PtCu3 (No. 12) by r2SCAN meta-GGA => shortest center-to-vertex distance in the Cu coordination polyhedron 2.543 Å, longest Cu–neighbour distance in the first coordination sphere 2.732 Å
SnGe3Si2N8 (No. 6), biaxially strained by -0.5% in the (010) plane by DFT (PBE) => longest Ge–neighbour distance in the first coordination sphere 1.884 Å, out-of-plane strain normal to (010) 0.208 %
Mn4SeTe3 (No. 99), biaxially strained by +0.5% in the (001) plane by DFT (PBE) => net spin moment 0.00 μB/atom
ZrTiSi4 (No. 38), biaxially strained by +1% in the (001) plane by DFT (PBEsol) => density of electronic states g(E) within roughly 0.2 eV on either side of the Fermi level 0.251 states/eV per atom
zinc-blende aluminium arsenide, biaxially strained by -1% in the (111) plane by PET-MAD-S 1.6 (machine-learned potential) => cell volume per atom 22.6 Å3/atom [expt.: unstrained AlAs (F-43m): volume = 22.67 Å³/atom (diffraction)]
Hf4CN3 (No. 47), uniaxial strain ε = -1.2% along [001] by SevenNet-l3i5 (machine-learned potential) => cell volume per atom 11.8 Å3/atom
HfZrS4 (No. 164), at 1 GPa by GW (G0W0 from PBE) => calculated minimum direct band gap 2.292 eV
B11 ZrAg (P4/nmm), -1.5% biaxial strain in the (100) plane, other dimensions held by EAM (force field) => wavenumber of the lowest-lying optical phonon at the Brillouin zone centre (negative if imaginary) 121.8 cm-1
Pb3ZrTi2O9 (Cmm2), at 2.5 GPa by r²SCAN+rVV10 => cell volume per atom 13.0 Å3/atom
Zn4SSe2Te (No. 25), uniaxial strain ε = +2% along [100] by MACE-MPA-0 (machine-learned potential) => strain energy 1.910 meV atom⁻¹, uniaxial stress (tension positive) 1.240 GPa
CsCaIBr2 (P4/mmm) by DFT (PBE) => incompressibility 18 GPa
stannite copper zinc tin sulfide by DFT (PBE) (remark: doubtful: it includes the strain energy of another functional's geometry) => ΔE (vs. I-4 phase) 2.77 meV atom⁻¹
Sr2TiSnO6 (No. 25), lattice fixed to that of Ba2TiSnO6 by HSE06 hybrid DFT => calculated electronic band gap 3.79 eV
B1-molybdenum mononitride (No. 225) by DFT (PBEsol) => cell volume per atom 9.9 Å3/atom [expt.: MoN (P63mc): volume = 10.01 Å³/atom (diffraction)]
YSc2InN4 (P4mm) by DFT (PBE) => hole effective mass (harmonic mean over directions) 0.385 m₀, isotropic shear modulus μ (Hill approximation) 110.7 GPa, E_Hill 271.9 GPa, single-crystal elastic constant C11 345.3 GPa, single-crystal elastic constant C12 65.62 GPa
Nb2S5 (Pbam) by DFT (PBEsol) => electron effective mass m* 0.39 m₀
MgCdPb2O4 (No. 99), at 6 GPa by rev-vdW-DF2 => lattice parameter a 4.077 Å, unit-cell parameter c 7.296 Å, density 8.423 g/cm3, mean nearest-neighbor separation 2.178 Å, shortest center-to-vertex distance in the Cd coordination polyhedron 2.167 Å, longest Cd–neighbour distance in the first coordination sphere 2.167 Å
chalcopyrite lithium aluminum ditelluride by HSE06@PBE => calculated minimum direct band gap 3.047 eV
pre-perovskite lead titanium oxide (No. 87), biaxially strained by +0.75% in the (001) plane by DFT (PBEsol) => lattice parameter a 12.47 Å, unit-cell parameter c 3.763 Å, density 6.877 g/cm3, mean nearest-neighbor separation 1.916 Å, shortest center-to-vertex distance in the Ti coordination polyhedron 1.774 Å, longest Ti–neighbour distance in the first coordination sphere 1.946 Å [expt.: unstrained PbTiO3 (I4/m): a = 12.385, c = 3.82 Å (293 K, synchrotron powder diffraction); unstrained PbTiO3 (macedonite, tetragonal perovskite, P4mm): density = 7.82 g/cm³]
Ca3AsSb (Pmm2), +2% biaxial strain in the (001) plane, other dimensions held by DFT (PBE) => strain energy 6.150 meV atom⁻¹, direction-averaged in-plane stress σip (positive for tension) 1.339 GPa
HfZr2N3 (No. 164), biaxially strained by -1% in the (0001) plane by DFT (PBEsol) => cell volume per atom 11.5 Å3/atom
FeSe (Cmme), +1.5% biaxial strain in the (001) plane by rev-vdW-DF2 => lattice parameter a 5.162 Å, b-axis lattice constant 5.257 Å, unit-cell parameter c 5.485 Å, density 6.015 g/cm3, mean nearest-neighbor separation 2.334 Å, shortest center-to-vertex distance in the Fe coordination polyhedron 2.334 Å [expt.: FeSe (Cmme): a = 5.309, b = 5.331, c = 5.487 Å (50 K, neutron powder diffraction, on the paper's own axes); unstrained FeSe (P4/nmm): density = 6.7 g/cm³ (300 K)]
AlB2-type vanadium diboride, uniaxial ε_[1-100] = +1.6%, ε⊥ = 0 by DFT (PBEsol) (remark: without LO-TO splitting) => top zone-centre optical mode 923 cm-1
CsKO (No. 216) by MACE-MPA-0 (machine-learned potential) => cell volume per atom 27.2 Å3/atom